Calculated properties

formula & symmetry & case & method & result & measured \\
\hline
Ta$_{2}$V & P4/mmm & - & PET-OMAD-S (machine-learned potential) & cell volume per atom 16.1 Å³/atom & - \\
BaSrFe$_{2}$Co$_{2}$P$_{4}$ & C222 & (1,1) superlattice & HSE & calculated band-gap energy 0.00 eV & - \\
CuInSeS & Pmm2 & (3,3) superlattice & HSE & calculated band-gap energy 0.87 eV & CuInSeS (I-42d): band gap = 1.25 eV (powder, diffuse reflectance) \\
AgBi & Pmma & - & PET-OMAD-S (machine-learned potential) & cell volume per atom 23.9 Å³/atom & - \\
NbCrN & P4/nmm & - & rev-vdW-DF2 & density of states N(E) averaged over approximately E$_{F}$ ± 0.4 eV 0.396 states/eV per atom & - \\
CaMgSbI & - & atomically thin sheet, 2L, θ = 180°, I atop Ca & LDA & electron affinity χ 3.96 eV & - \\
WCr5 & Cmmm & - & r2SCAN+rVV10 & density of states N(E) averaged over approximately E$_{F}$ ± 0.4 eV 0.652 states/eV per atom & - \\
MgAuB$_{4}$ & P6/mmm & (1,1) superlattice & TPSS & density of states N(E) averaged over approximately E$_{F}$ ± 0.4 eV 0.270 states/eV per atom & - \\
Ba$_{2}$SrMgSe$_{2}$S$_{2}$ & Pm & (1,1) superlattice & HSE & calculated band-gap energy 2.78 eV & - \\
zinc(II) oxide (ZnO) & - & - & PET-OMat-S+D3(BJ) (machine-learned potential) & G$_{VRH}$ 43.44 GPa; VRH Young's modulus 117.7 GPa; c$_{11}$ 194.8 GPa; c$_{12}$ 111.1 GPa; c$_{13}$ 100.3 GPa; c$_{33}$ 207.7 GPa & shear modulus = 46.3 GPa (wurtzite, single crystal, 298 K, Hill average from single-crystal constants, ultrasonic pulse), Young's modulus = 120 GPa (303 K), C11 = 209.7 GPa (zincite, single crystal, 298 K), C12 = 117.7 GPa (hexagonal), C13 = 105.1 GPa (zincite, single crystal, 298 K), C33 = 210.6 GPa (bulk) \\
CsCl-type PdAl & - & - & TM & formation enthalpy -0.84 eV atom⁻¹ & PdAl (phase not stated): formation enthalpy = -180 kJ/mol \\
Pt$_{2}$Pd$_{2}$Fe$_{3}$Co$_{3}$ & Pmm2 & (1,1) superlattice & EAM (force field) & cell volume per atom 12.6 Å³/atom & - \\